Computed values

triclinic NiSe₄V₂ [P1̄, No. 2]; DFT (PBEsol); volume 16.4 Å³ per atom [experiment: NiSe4V2 (C2/m): volume = 17.41 Å³/atom (diffraction)]